- (11-20)-oriented ordered In0.5Al0.5Sb surface [R3m], film thickness 4.5 Å: PBE electron affinity 3.77 eV
- ScSbSe2Te [R3m], nanosheet, thickness 1 layer: PBE+D3(BJ) (remark: doubtful) electron affinity 4.97 eV
- rock-salt NaCl [Fm-3m], (110) surface, 7.9 Å film: WC electron affinity 1.95 eV [measured: NaCl (Fm-3m): electron affinity 0.8 eV (published photoelectric threshold minus luminescence-excitation gap)]
- (11-20)-oriented hexagonal-diamond germanium surface [P63/mmc], film thickness: 8.0 Å, termination: H: PBEsol electron affinity 3.26 eV